Simulation summary

Within optPBE-vdW, Ta2CN [P3m1] (-2% biaxial strain in the (0001) plane) is found to have a density of states within about 0.2 eV of the Fermi level of 0.593 states/eV per atom, a mean Fermi velocity of 3.541 10⁵ m/s, an energy relative to the unstrained cell of 9.408 meV/atom and a mean in-plane stress, positive in tension of -5.651 GPa. Within r²SCAN, TaPd6Al [P4/mmm] is found to have a density of states within about 0.2 eV of the Fermi level of 0.139 states/eV per atom. Hf2TaN [Cmmm] was studied in HSE06, where its density of states within about 0.2 eV of the Fermi level equals 0.325 states/eV per atom. Within GGA-PBEsol, HfZn3 [P4/mmm] is found to have a density of states within about 0.2 eV of the Fermi level of 0.427 states/eV per atom, a shear modulus (Hill average) of 46.56 GPa, a Young's modulus (Hill average) of 122.1 GPa, an elastic constant C11 of 140.3 GPa, an elastic constant C12 of 95.51 GPa and an elastic constant C13 of 91.99 GPa. Measurements on Ni0.5Pt0.5 (alloy, Fm-3m) find an ordered moment of 0.28 μB (for Ni, magnetic diffuse neutron scattering). L10 NiPt was studied in r²SCAN, where its density of states within about 0.2 eV of the Fermi level equals 0.998 states/eV per atom, its mean Fermi velocity equals 4.111 10⁵ m/s, its spin polarisation near the Fermi level equals -62.06 % and its largest spin moment on one atom equals 0.947 μB. Within rVV10, 1T-palladium disulfide [P-3m1] is found to have a density of states within about 0.2 eV of the Fermi level of 0.337 states/eV per atom and a mean Fermi velocity of 3.954 10⁵ m/s. Within LAK, CaInLaGa [F-43m] is found to have a density of states within about 0.2 eV of the Fermi level of 0.639 states/eV per atom and a mean Fermi velocity of 5.812 10⁵ m/s. Within optB88-vdW, γ-TiCu [P4/nmm] (-1.5% biaxial strain in the (110) plane) is found to have a density of states within about 0.2 eV of the Fermi level of 0.604 states/eV per atom, a mean Fermi velocity of 3.869 10⁵ m/s, an energy relative to the unstrained cell of 5.457 meV/atom and a mean in-plane stress, positive in tension of -4.097 GPa. Within SG4, BaBi [C2/m] is found to have a density of states within about 0.2 eV of the Fermi level of 0.358 states/eV per atom and a mean Fermi velocity of 3.367 10⁵ m/s. Ta6C3N [R3] was studied in optB88-vdW, where its density of states within about 0.2 eV of the Fermi level equals 0.466 states/eV per atom. Within GGA-PBEsol, Fe3Ni [P63/mmc] (remark: not the ground state) is found to have a density of states within about 0.2 eV of the Fermi level of 1.735 states/eV per atom, a spin polarisation near the Fermi level of 60.08 % and a largest spin moment on one atom of 0.977 μB. PdTa2S4Se2 [C2/m] was studied in r²SCAN, where its density of states within about 0.2 eV of the Fermi level equals 0.158 states/eV per atom. Within HSE06, inverse perovskite La3InO is found to have a density of states within about 0.2 eV of the Fermi level of 0.481 states/eV per atom, a shear modulus (Hill average) of 41.56 GPa, a Young's modulus (Hill average) of 104.2 GPa, an elastic constant C11 of 127.8 GPa, an elastic constant C12 of 41.88 GPa and an elastic constant C44 of 40.64 GPa. hcp titanium (biaxially strained by +2.4% in the (10-10) plane, cell otherwise fixed) was studied in HISS, where its density of states within about 0.2 eV of the Fermi level equals 0.563 states/eV per atom, its mean Fermi velocity equals 4.275 10⁵ m/s, its energy relative to the unstrained cell equals 18.72 meV/atom and its mean in-plane stress, positive in tension equals 7.085 GPa. NaLiHgF6 [P312] was studied in LDA, where its density of states within about 0.2 eV of the Fermi level equals 0.993 states/eV per atom. Within r²SCAN, Sc4Ir2Pt [R-3m] is found to have a density of states within about 0.2 eV of the Fermi level of 0.510 states/eV per atom. Within HISS, TaZr2Mo5 [I4/mmm] is found to have a density of states within about 0.2 eV of the Fermi level of 0.713 states/eV per atom. Mg4RhZn [P4/mmm] was studied in r²SCAN, where its density of states within about 0.2 eV of the Fermi level equals 0.301 states/eV per atom, its Drude plasma energy (in the basal plane) equals 5.766 eV, its resistivity times mean free path, ρλ (mean over directions) equals 15.24 10⁻¹⁶ Ω m², its resistivity times mean free path, ρλ (in the basal plane) equals 15.87 10⁻¹⁶ Ω m² and its resistivity times mean free path, ρλ (along c) equals 14.12 10⁻¹⁶ Ω m². CuAuSn [I4/mmm] (+4.5% uniaxial strain along [110], other dimensions held) was studied in GGA-PBEsol, where its density of states within about 0.2 eV of the Fermi level equals 0.315 states/eV per atom, its energy relative to the unstrained cell equals 13.18 meV/atom and its uniaxial stress, positive in tension equals 4.830 GPa. Within BEEF-vdW, TiRu5Si4 [P4/mmm] is found to have a density of states within about 0.2 eV of the Fermi level of 0.288 states/eV per atom. Hf2TaSe4Te2 [P3m1] was studied in LDA (VWN), where its density of states within about 0.2 eV of the Fermi level equals 0.396 states/eV per atom. Within HISS, Lu2RuAgC [P4/mmm] (at the lattice parameters of La2RuAgC) is found to have a density of states within about 0.2 eV of the Fermi level of 0.421 states/eV per atom. SrLaCdIn [F-43m] was studied in GGA-PBEsol, where its density of states within about 0.2 eV of the Fermi level equals 0.711 states/eV per atom, its mean Fermi velocity equals 3.322 10⁵ m/s, its shear modulus (Hill average) equals 22.71 GPa, its Young's modulus (Hill average) equals 57.62 GPa, its elastic constant C11 equals 59.66 GPa and its elastic constant C12 equals 32.43 GPa. PdNiSn4 [P4/mmm] was studied in r2SCAN+SOC, where its density of states within about 0.2 eV of the Fermi level equals 0.399 states/eV per atom. Within HSE06, Mg2ZnGa5 [Cmmm] is found to have a density of states within about 0.2 eV of the Fermi level of 0.330 states/eV per atom. Within optB88-vdW, SrMgCu2 [R3m] (at the lattice parameters of SrMgZn2) is found to have a density of states within about 0.2 eV of the Fermi level of 0.476 states/eV per atom and a mean Fermi velocity of 6.504 10⁵ m/s. Within GGA-PBEsol, Sc4IrZn3 [P4/mmm] is found to have a density of states within about 0.2 eV of the Fermi level of 0.683 states/eV per atom, a shear modulus (Hill average) of 49.70 GPa, a Young's modulus (Hill average) of 128.3 GPa, an elastic constant C11 of 186.2 GPa, an elastic constant C12 of 41.10 GPa and an elastic constant C13 of 82.52 GPa. Within PBEsol+SOC, MgRuGa [I4mm] is found to have a density of states within about 0.2 eV of the Fermi level of 0.523 states/eV per atom. YAu2Si2 [I4/mmm] was studied in r²SCAN, where its density of states within about 0.2 eV of the Fermi level equals 0.228 states/eV per atom. TiSSe [R-3m] was studied in HSE06+D3(BJ), where its density of states within about 0.2 eV of the Fermi level equals 0.086 states/eV per atom. MgScHf [P4/nmm] was studied in HSE06, where its density of states within about 0.2 eV of the Fermi level equals 0.598 states/eV per atom. Ta2AlC MAX phase [P63/mmc] was studied in HISS, where its density of states within about 0.2 eV of the Fermi level equals 0.270 states/eV per atom.